HfZrO4 (Pc), neutral Zr interstitial, 24-atom cell by r²SCAN => calculated widest gap near the Fermi level 2.942 eV, calculated gap between filled and empty levels 0.841 eV
ordered Ge0.8Si0.2 (I-4m2, no. 119), phosphorus on the silicon site (PSi), 1/6 substitution by LDA => calculated widest gap near the Fermi level 0.213 eV, calculated gap between filled and empty levels 0.000 eV [experimental value: undoped Ge0.8Si0.2 (alloy, Fd-3m): band gap 0.86 eV (single crystal)]
ScGa3O6 (Cm, no. 8), neutral oxygen vacancy (VO) (next to 3 Ga), supercell size: 30 atoms by HSE06 => calculated widest gap near the Fermi level 3.943 eV, calculated gap between filled and empty levels 3.943 eV
CdZnSSe (Cm), neutral Cd interstitial, 36-atom cell by rSCAN (remark: doubtful) => calculated widest gap near the Fermi level 0.604 eV [experimental value: Cd0.5Zn0.5S0.5Se0.5 (wurtzite, P63mc): band gap 2.45 eV (film, 300 K, optical transmission)]
GaAl5Sb6 (Pm), neutral Al-on-Sb antisite (site 6 of 6), 24-atom cell by revPBE+D3(BJ) (remark: doubtful) => calculated widest gap near the Fermi level 0.456 eV
HfSnO4 (I41md, no. 109), neutral hafnium antisite on the tin site (HfSn), supercell size: 24 atoms by HSE06@PBE => calculated widest gap near the Fermi level 4.429 eV, calculated gap between filled and empty levels 4.429 eV
YScGaN3 (P3m1, no. 156), oxygen on the nitrogen site (ON) (next to 3 Ga and 3 Y), doped at 1 in 12, biaxially strained by -3% in the (0001) plane by GGA-PBE => calculated widest gap near the Fermi level 0.741 eV, calculated gap between filled and empty levels 0.000 eV
SnSiO4 (P21), neutral O interstitial, 24-atom cell by r²SCAN => calculated widest gap near the Fermi level 2.123 eV, calculated gap between filled and empty levels 2.123 eV
BN (I-4m2), C substituting for N, under -2% of biaxial strain in the (001) plane, 1 in 16 by PBE+D3 => calculated widest gap near the Fermi level 3.856 eV, calculated gap between filled and empty levels 0.000 eV [experimental value: undoped BN (hexagonal, P63/mmc): band gap 5.96 eV (indirect)]
orthorhombic SiSe2, at a (100) biaxial strain of +1.5% by PBE0@PBE => calculated widest gap near the Fermi level 3.184 eV, calculated gap between filled and empty levels 3.184 eV [experimental value: unstrained SiSe2 (phase not stated): band gap 2.4 eV]
ordered Ga0.25In0.75N (P-43m, no. 215) by HSEsol => calculated widest gap near the Fermi level 0.762 eV, calculated gap between filled and empty levels 0.762 eV
α-quartz SiO2 (P3221) by HSE06@PBE => calculated widest gap near the Fermi level 7.545 eV, calculated gap between filled and empty levels 7.545 eV [experimental value: band gap 9.0 eV (quartz, approximate)]